{"compound": "rhombohedral B2LaScTe6", "space_group": "#148", "method": "GGA-PBEsol", "formation energy from the elements [eV/atom]": -0.3}
{"compound": "trigonal Ga3InSe4", "space_group": "#156", "method": "PBE+D3(BJ)", "bulk elastic modulus [GPa]": 30}
{"compound": "rhombohedral Cd5S3Se2", "space_group": "#160", "method": "GGA-PBE", "hole effective mass mh* harmonically averaged over directions [m_0]": 0.240}
{"compound": "orthorhombic Ge3Se2SnTe2", "space_group": "#47", "method": "PET-MAD-S 1.6 (machine-learned potential)", "formation energy from the elements [eV/atom]": -0.1}
{"compound": "YNbSe2Te2", "space_group": "P-6m2", "method": "PBE+D3(BJ)", "density ρ [g cm⁻³]": 6.472, "mean nearest-neighbor separation [Å]": 2.830, "lattice parameter a [Å]": 3.564, "c-axis lattice parameter [Å]": 13.88, "mean distance between the yttrium site and the 6 closest atoms [Å]": 3.037}
{"compound": "hexagonal N2TiZr", "space_group": "#187", "method": "GGA-PBEsol", "cell volume per atom [Å³ per atom]": 11}
{"compound": "trigonal Bi2GeSb2Te7", "space_group": "#156", "system": "+2% biaxial strain in the (0001) plane", "method": "HSE06@PBE", "remark": "doubtful: the step to a band edge, which was taken from another method's bands, may not hold here", "calculated direct band gap [eV]": 0.342}
{"compound": "orthorhombic BrF3", "space_group": "#36", "system": "+3% uniaxial strain along [001]", "method": "r2SCAN+D3(BJ)", "calculated direct band gap [eV]": 2.856}
{"compound": "defect chalcopyrite Ga2HgSe4", "space_group": "#82", "system": "+2% biaxial strain in the (001) plane, other dimensions held", "expt.": "unstrained Ga2HgSe4 (I-4): band gap 1.95 eV", "method": "PBE0@PBE", "calculated band gap Eg [eV]": 2.4}
{"compound": "monoclinic Al4AsPSb2", "space_group": "#6", "system": "Pm order with 46% unlike pairs", "method": "GGA-PBE", "cell volume per atom [Å³ per atom]": 26}
{"compound": "cubic AgNi2Sn", "space_group": "#225", "system": "-3% uniaxial strain along [111]", "method": "DFT-LDA", "cell volume per atom [Å³ per atom]": 14}
{"compound": "MgZn2O3", "space_group": "P3m1", "system": "P3m1 order with 33% unlike pairs", "expt.": "MgZn2O3 (alloy, P63mc): band gap 3.99 eV (film, optical transmission)", "method": "BLYP", "calculated band gap Eg [eV]": 1.5}